Simulation summary

Calculations on the (010) surface plane of Li1 N3 Na2 O6 (Imm2, #44) (t_film = 10.3 Å) with r2SCAN+rVV10 yield a calculated min. direct gap of 2.886 eV.

With DFT-PBEsol, we obtain for CoNiCdGe (P4mm) a lowest Γ-point phonon frequency excluding acoustic modes (imaginary reported as negative) of 98.00 cm-1.

Calculations on N1 Ta1 (I41md, #109) with DFT-PBEsol yield a mean atomic volume of 10.7 Å^3/atom. In the lab, N1 Ta1 (P6/mmm) shows a volume of 11.28 Å³/atom (diffraction).

Calculations on Y2SiGeO7 (Cm) with MACE-MPA-0 (machine-learned potential) yield a mean atomic volume of 14.0 Å^3/atom.

With DFT-PBEsol, we obtain for B1 CsF a unit-cell parameter a of 5.944 angstrom. When CsF (Fm-3m) is measured, a = 6.014 Å (NaCl structure, 298 K).

Calculations on a neutral Cl vacancy in Sr3AsCl3 (Pm-3m) (28-atom cell) with DFT-PBEsol yield an average outward breathing displacement of the defect's nearest neighbours of 0.032 angstrom and a maximum host-atom displacement Δr_max of 0.032 angstrom.

Calculations on the (010) surface plane of As4 Ca4 Ga1 Li1 (Cm, #8) (t_film = 4.2 Å) with HSE06@PBE yield a calculated E_gap of 1.67 eV.

With r2SCAN+D3(BJ)-ATM, we obtain for the (010) surface plane of Al2 Ge1 O7 Si1 (Cm, #8) (t_film = 11.8 Å) an E_vac − E_VBM of 7.39 eV.

With PET-OMat-S (machine-learned potential), we obtain for a neutral Li vacancy in Li2HgI4 (P-42m) (28-atom cell, from the pure elements) a defect formation enthalpy ΔHf of 3.05 eV.

Calculations on the (110) surface of Zn2SiO4 (I-42d) (7.5 Å film) with DFT-PBEsol yield an E_vac − E_VBM of 7.67 eV.

Calculations on the (11-20) surface plane of ordered Ga0.5Al0.5P0.5Sb0.5 (P3m1, #156) (t_film = 8.3 Å) with revPBE yield a calculated E_gap of 1.25 eV.

With DFT-PBE, we obtain for beta-NaFeO2-type MgSiN2 a calculated min. direct gap of 4.582 eV. When MgSiN2 (Pna21) is measured, the smallest direct gap is 6.35 eV (film, optical transmittance).

With AM05, we obtain for Al1 Cu1 (R-3m, #166) (remark: doubtful: it includes the strain energy of another functional's geometry) an E_form of -0.09 eV per atom. In the lab, Al1 Cu1 (C2/m) shows a formation enthalpy of -9.8 kcal/mol (298 K).

With revPBE, we obtain for Hf1 La2 O7 Zr1 (Imma, #74) (remark: doubtful: it includes the strain energy of another functional's geometry) a ΔH_mix relative to La2Zr2O7 (Fd-3m) and La2Hf2O7 (Fd-3m) of 0.189 meV per atom.

Calculations on the (11-20) surface plane of α-LiGaO2 (t_film = 7.3 Å) with HSE06@PBE yield a calculated E_gap of 4.11 eV. As measured, bulk LiGaO2 (orthorhombic, Pna21) has a band gap of 5.6 eV.

With DFT-r2SCAN, we obtain for a neutral Y vacancy defect (Vac_Y) in Al1 O3 Y1 (R32, #155) (40-atom supercell) a net spin magnetic moment per cell of 3 μ_B and a maximum atom-resolved spin moment of 0.466 μ_B.